DFT results

When TaCo₂B₄ (Immm) is calculated with LAK, the N(E) within ~0.2 eV of E_F is 0.250 states/eV per atom.

When SiGe₇ (P4̄m2) (-1% [110] uniaxial strain) is calculated with DFT (r2SCAN), the atomic volume is 22.3 Å3/atom.

We ran BLYP on beta1-Cu₃Al (Fm3̄m) (+1.5% [111] uniaxial strain, lateral dimensions fixed) and found that its lowest Γ-point phonon frequency excluding acoustic modes (imaginary reported as negative) is 122.8 cm-1.

We ran PET-OMat-S (machine-learned potential) on PbSi₇ (Cm) and found that its atomic volume is 22.5 Å3/atom.

When WN (tungsten mononitride) (Pm3̄m) (+2% biaxial strain parallel to (001)) is calculated with LAK, the N(E) within ~0.2 eV of E_F is 0.247 states/eV per atom, the strain energy per atom is 22.73 meV per atom and the average of the two in-plane principal stresses (tension taken as positive) is 15.35 GPa.

We ran DFT (r2SCAN) on Zn2SnSiO6 (R3) (+3.6% biaxial strain in the (11-20) plane, other dimensions held) and found that its lowest Γ-point phonon frequency excluding acoustic modes (imaginary reported as negative) is 77.11 cm-1, its mean clamped-ion dielectric constant is 4.279 and its mean long-wavelength refractive index is 2.068.

When AlSBr (Pmn2₁) is calculated with r2SCAN+D3(BJ), the formation energy is -1.40 eV per atom.

When AgAuZnCl₄ (I4̄) is calculated with hybrid DFT (HSE06), the theoretical E_g is 2.84 eV.

We ran PET-OMAD-S (machine-learned potential) on MgHgGe2As4 (I-4) and found that its atomic volume is 24.8 Å3/atom.

We ran PET-OMat-S (machine-learned potential) on AgNiIn₃ (P3m1) and found that its shear modulus (VRH average) is 25.86 GPa, its VRH Young's modulus is 68.87 GPa, its elastic constant C11 is 95.15 GPa, its elastic constant C12 is 56.33 GPa, its elastic constant C13 is 45.40 GPa and its elastic constant C33 is 131.9 GPa.

When In (indium metal) (R3̄m) is calculated with optPBE-vdW (remark: doubtful), the avg. Fermi velocity v_F is 10.20 10⁵ m/s.

When Sr2MgMoO6 (P-1) is calculated with DFT (r2SCAN), the formation energy is -2.90 eV per atom.

We ran DFT (PBEsol) on Ti₂Rh (I4/mmm) (-3% [001] uniaxial strain, lateral dimensions fixed) and found that its N(E) within ~0.2 eV of E_F is 0.480 states/eV per atom, its avg. Fermi velocity v_F is 4.091 10⁵ m/s, its strain energy per atom is 11.38 meV per atom and its applied uniaxial stress (σ > 0 for tension) is -8.441 GPa.

We ran DFT (PBEsol) on LiZrRhSi (F4̄3m) (remark: without LO-TO splitting) and found that its highest optical phonon frequency at Γ is 429 cm-1.

We ran PET-OMAD-S (machine-learned potential) on zinc-blende cadmium monosulfide and found that its atomic volume is 24.7 Å3/atom. In the lab, it shows a volume of 24.81 Å³/atom (diffraction).

We ran DFT (PBEsol) on Ba₂BiI (R3̄m) and found that its directional harmonic mean hole mass ⟨1/m_h*⟩⁻¹ is 0.449 mₑ, its shear modulus (VRH average) is 12.10 GPa, its VRH Young's modulus is 30.56 GPa, its elastic constant C11 is 41.34 GPa and its elastic constant C12 is 13.51 GPa.